| formula | symmetry | system | method | result | experiment |
|---|---|---|---|---|---|
| orthorhombic Cd₄ZnSSe₄ | Imm2, no. 44 | - | DFT-r2SCAN | electron effective mass 0.11 mₑ | - |
| hexagonal Ga₃Cu₂La | P6/mmm, no. 191 | under biaxial strain of -0.8% in the (10-10) plane | DFT-HSE06 | volume per atom 17.5 A^3/atom | - |
| tetragonal gallium arsenide (GaAs) | P4₂/mnm, no. 136 | under biaxial strain of +2.4% in the (001) plane | PET-OMat-S (machine-learned potential) | volume per atom 26.1 A^3/atom | unstrained GaAs (F-43m): volume = 22.59 Å³/atom (diffraction) |
| rhombohedral PbB₂SnO₆ | R-3, no. 148 | - | MACE-MPA-0 (machine-learned potential) | softest optical mode frequency at q = 0 (negative if unstable) 78.50 cm⁻¹ | - |
| tetragonal B₂NP | I-42d, no. 122 | - | DFT-PBEsol | transverse acoustic velocity vT in polycrystalline form 8.314 km/s; Debye temperature (elastic) 1332 K | - |
| rhombohedral GaSn₂O | R3m, no. 160 | - | vdW-DF3-opt1 | volume per atom 20.2 A^3/atom | - |
| tetragonal Ga₃CuP₂Te₂ | P-4m2, no. 115 | - | PBEsol+D3(BJ) | calculated Eg (direct) 0.274 eV | - |
| orthorhombic PbSi₂CGe₂ | Imm2, no. 44 | constrained to the SnSi₂CGe₂ lattice | DFT-r2SCAN | average nearest-neighbor distance 2.229 angstrom; mean bond length between the Pb site and its 2 nearest neighbours 2.330 angstrom | - |